Calculations on a substitutional Pt impurity at the Ir site in Cr-Ir compound CrIr3 (#221) (1 in 24) with PBEsol yield an a-axis length of 3.780 Å, a ⟨dNN⟩ (dopant site, 12-fold coordination) of 2.689 Å and a relative change in volume per atom of 0.253 %.

Calculations on niobium sulfide (Nb2S) (#12) with r2SCAN yield an a-axis length of 13.76 Å, a b lattice parameter of 3.367 Å and a length of lattice vector c of 9.158 Å.

Calculations on the La-Pd-In compound LaPd6In (#123) with r2SCAN yield an a-axis length of 4.148 Å and a length of lattice vector c of 8.040 Å.

Calculations on the La-Al compound LaAl (#63) with r2SCAN yield an a-axis length of 9.474 Å, a b lattice parameter of 7.787 Å and a length of lattice vector c of 5.764 Å.

With r2SCAN, we obtain for a substitutional Pb impurity at the Al site in calcium palladium aluminum germanide (Ca2Pd4AlGe3) (#115) (1 in 4) an a-axis length of 4.235 Å, a length of lattice vector c of 10.57 Å, a ⟨dNN⟩ (dopant site, 4-fold coordination) of 2.722 Å and a relative change in volume per atom of 1.786 %.

Calculations on Ir substituting for Mg in wurtzite MgTe (P63mc) (6.25% Ir) with HSE06 yield an a-axis length of 4.559 Å, a length of lattice vector c of 7.429 Å, a ⟨dNN⟩ (dopant site, 4-fold coordination) of 2.667 Å and a relative change in volume per atom of -1.029 %.

With r2SCAN, we obtain for a substitutional Cl impurity at the Se site in Cd4AsSe2I (#121) (1 in 8) an a-axis length of 6.324 Å, a length of lattice vector c of 12.63 Å, a ⟨dNN⟩ (dopant site, 4-fold coordination) of 2.847 Å and a relative change in volume per atom of 1.429 %.

Calculations on In2GaP2As (#6) with r2SCAN yield an a-axis length of 7.144 Å, a b lattice parameter of 4.113 Å and a length of lattice vector c of 10.09 Å.

Calculations on a (10-10) film of InBiO2 (about 9 Å thick (on the ordered crystal's own axes)) with PBEsol yield an a-axis length of 3.344 Å, a b lattice parameter of 13.79 Å, an average nearest-neighbor distance of 2.212 Å and a thickness between the outermost atoms of 7.767 Å.

With r2SCAN+D3(BJ), we obtain for a substitutional As impurity at the Te site (site 1 of 2) in Hf5S2Se6Te2 (#156) (1 in 6) an a-axis length of 3.749 Å, a length of lattice vector c of 31.35 Å, a ⟨dNN⟩ (dopant site, 3-fold coordination) of 2.678 Å and a relative change in volume per atom of -0.872 %.

With r2SCAN, we obtain for a substitutional Ag impurity at the Au site in Au-Cu-Sn compound AuCu4Sn3 (#25) (1 in 4) an a-axis length of 4.210 Å, a b lattice parameter of 4.990 Å, a length of lattice vector c of 6.877 Å, a ⟨dNN⟩ (dopant site, 6-fold coordination) of 2.691 Å and a relative change in volume per atom of 0.127 %.

With r2SCAN+D3(BJ), we obtain for TaWS3Se (#1) an a-axis length of 3.281 Å, a b lattice parameter of 5.693 Å and a length of lattice vector c of 12.82 Å.

With r2SCAN, we obtain for a substitutional Ni impurity at the Au site in Y-Ru-Au compound Y5Ru2Au (#69) (1 in 4) an a-axis length of 10.63 Å, a b lattice parameter of 10.68 Å, a length of lattice vector c of 13.58 Å, a ⟨dNN⟩ (dopant site, 10-fold coordination) of 3.203 Å and a relative change in volume per atom of -0.712 %.

With r2SCAN, we obtain for the Nb-In compound Nb2In (#11) an a-axis length of 3.521 Å, a b lattice parameter of 4.670 Å, a length of lattice vector c of 7.174 Å, a crystal density of 8.731 g cm⁻³, an average nearest-neighbor distance of 2.860 Å and a mean nearest-neighbour (NN) distance of niobium for a coordination number of 10 of 2.957 Å.

With r2SCAN, we obtain for HP2-SiS2 an a-axis length of 7.379 Å, a b lattice parameter of 7.516 Å, a length of lattice vector c of 15.05 Å and a lattice parameter β (conventional cell) of 101.9 °.

With PBEsol, we obtain for a slab cut parallel to the (100) plane of Fe-Pt-Ni compound FePtNi (about 8 Å thick (on the ordered crystal's own axes)) an a-axis length of 4.543 Å, a b lattice parameter of 7.778 Å, an average nearest-neighbor distance of 2.522 Å and a thickness between the outermost atoms of 6.400 Å.

Calculations on Hf2ZrTaS8 (Cm) with r2SCAN+D3(BJ) yield an a-axis length of 24.27 Å, a b lattice parameter of 3.562 Å and a length of lattice vector c of 6.190 Å.

Calculations on a substitutional Cl impurity at the N site in pyrite-type GeN2 (12.5% Cl) with HSE06 yield an a-axis length of 4.869 Å, a mean nearest-neighbor distance dNN of the dopant site of 2.220 Å and a relative change in volume per atom of 14.33 %.

Calculations on the Ta-Ag compound Ta8Ag (#12) with r2SCAN yield an a-axis length of 10.29 Å, a b lattice parameter of 9.689 Å, a length of lattice vector c of 3.437 Å, a crystal density of 15.99 g cm⁻³, an average nearest-neighbor distance of 2.835 Å and a mean nearest-neighbour (NN) distance of silver for a coordination number of 14 of 3.062 Å.

Calculations on ThCuAsO (#129) with r2SCAN yield an a-axis length of 3.965 Å and a length of lattice vector c of 8.465 Å. Experimentally, it has a = 3.961 Å.

With r2SCAN, we obtain for a substitutional Hg impurity at the Ga site in Ta2GaC MAX phase (#194) (1 in 8) an a-axis length of 3.117 Å, a length of lattice vector c of 13.64 Å, a ⟨dNN⟩ (dopant site, 12-fold coordination) of 2.999 Å and a relative change in volume per atom of 1.298 %.

Calculations on Sb substituting for Ga in α-AgGaO2 (R-3m) (1 in 7) with r2SCAN yield an a-axis length of 3.008 Å, a length of lattice vector c of 19.37 Å, a ⟨dNN⟩ (dopant site, 6-fold coordination) of 2.020 Å and a relative change in volume per atom of 5.147 %.

Calculations on Ca3SiO5 (#186) with r2SCAN yield an a-axis length of 7.193 Å and a length of lattice vector c of 5.464 Å.

Calculations on a substitutional Al impurity at the Pt site in orthorhombic PtSi (#62) (1 in 16) with r2SCAN (remark: doubtful: the k-mesh, or the interpolation on it, may be too coarse) yield an a-axis length of 5.593 Å, a b lattice parameter of 3.626 Å and a length of lattice vector c of 5.960 Å.